{"compound": "Li8SnO6 (octalithium stannate)", "space_group": "R-3, no. 148", "method": "SCAN", "calculated minimum direct band gap [eV]": 4.781}
{"compound": "InAlN2", "space_group": "R3m, no. 160", "method": "GW (G₀W₀@PBEsol)", "calculated minimum direct band gap [eV]": 1.794, "lab value": "Al0.5In0.5N (alloy, wurtzite, P63mc): optical gap 2.56 eV (film, sputtered on sapphire, degenerate n-type 10^20-10^21 cm-3, Burstein-Moss shifted)"}
{"compound": "Ta2O5 (tantala)", "space_group": "Cmmm, no. 65", "system": "+1.5% shear strain between [010] and [100]", "method": "DFT (LDA)", "remark": "doubtful", "effective mass of electrons [m_e]": 0.39}
{"compound": "Cu2NiO3", "space_group": "P42/mmc", "system": "-1.2% uniaxial strain along [110]", "method": "DFT-PBE", "average DOS within approximately ±0.4 eV of the Fermi level [states/eV per atom]": 0.635, "energy difference ΔE with respect to the unstrained lattice [meV per atom]": 0.333, "uniaxial stress σ (positive in tension) [GPa]": -0.576}
{"compound": "Hf2ZrS3Se3", "space_group": "P3m1, no. 156", "system": "-1.5% biaxial strain in the (0001) plane", "method": "r²SCANh", "calculated electronic band gap [eV]": 0.75}
{"compound": "L10 CoNi", "system": "at 5 GPa", "method": "DFT-PBEsol", "volume [Å^3/atom]": 10.2}
{"compound": "ideal β-cristobalite germania", "space_group": "Fd-3m, no. 227", "system": "+1% biaxial strain in the (110) plane", "method": "AM05", "volume [Å^3/atom]": 21.7, "lab value": "unstrained GeO2 (P42/mnm): volume 9.23 Å³/atom (diffraction)"}
{"compound": "Hg5S2Se2Te", "space_group": "R3m, no. 160", "method": "PET-OMat-S+D3(BJ) (machine-learned potential)", "K0 [GPa]": 47}